{"compound": "rock-salt LaSb", "space_group": "Fm-3m, no. 225", "method": "r2SCAN+D4", "average volume per atom [Å³/atom]": 35.0, "measured": "volume 34.35 Å³/atom (diffraction)"}
{"compound": "PtS₄Zr", "system": "two-dimensional structure, +0.8% uniaxial strain along the shortest lattice vector", "method": "GGA-PBE", "IP [eV]": 6.07}
{"compound": "CrN₂Ta", "space_group": "P4/mmm, no. 123", "system": "+4.5% equibiaxial strain in (001), other strain components zero", "method": "GGA-PBEsol", "mean nearest-neighbour distance [Å]": 2.112, "smallest first-neighbour distance of nitrogen [Å]": 2.112, "maximum distance from N to its first-shell neighbors [Å]": 2.237}
{"compound": "PbGe", "space_group": "F-43m", "method": "GGA-PBE", "average DOS within approximately ±0.2 eV of the Fermi level [states/eV per atom]": 0.203, "mean magnitude of the group velocity on the Fermi surface [10⁵ m/s]": 7.900}